First-principles data

rev-vdW-DF2 run on α-N in Pa-3 finished: total energy with respect to the Immm structure = -2.63 meV atom⁻¹
HSE06 run on Zr2CoSi2 (zirconium cobalt silicide) in C2/m, No. 12, uniaxial [100] strain of -3% finished: theoretical E_gap = 0.00 eV
r2SCAN+D3(BJ)-ATM run on Rb2Li2ThO4 (rubidium lithium thorium oxide) in C2/m, No. 12, +2.25% equibiaxial strain in (010) finished: ε(0) = 13.3
PBEsol run on intermetallic Ti2Ru5Ir in Amm2, No. 38 (remark: without LO-TO splitting) finished: highest-frequency Γ mode without LO–TO splitting = 244 cm-1
r2SCAN run on CdS3Se2Zn4 in R3m, No. 160 finished: direction-averaged hole mass m_h (harmonic mean) = 0.480 m₀
HISS run on In2AlGaSe4 (indium aluminum gallium selenide) in I-42m, No. 121 finished: lowest ω_opt(Γ) (< 0 if imaginary) = -46.20 cm-1
r2SCAN0 run on Cd4MgS2Se3 in Imm2, No. 44, (001) plane strained biaxially by +3%, remaining dimensions unchanged (remark: doubtful: the k-mesh, or the interpolation on it, may be too coarse) finished: theoretical lowest direct bandgap = 2.712 eV
SevenNet-l3i5+D3(BJ) (machine-learned potential) run on rhombohedral S in R-3, at 0.5 GPa (remark: doubtful: it relaxed to a cell whose proportions differ from the given one's by over 8%) finished: average volume per atom = 21.0 A^3/atom [experiment: S (R-3) at ambient pressure: volume = 24.10 Å³/atom (diffraction)]
PBEsol run on ordered Sn0.5Ge0.5As in I-42d, No. 122 finished: electronic DOS in a window of about ±0.4 eV centered on the Fermi energy = 0.348 states/eV per atom, ω_max(Γ) of the simulation cell = 247.8 cm-1
PBEsol run on ordered Cd0.25Zn0.75Te in P-43m, No. 215 finished: theoretical lowest direct bandgap = 1.014 eV
r2SCAN run on K2HfNbO6 in Fm-3m finished: E_f = -2.75 eV/atom
Stillinger-Weber (force field) run on CdHg2S2Se in R3m, No. 160 (remark: without LO-TO splitting) finished: highest-frequency Γ mode without LO–TO splitting = 347 cm-1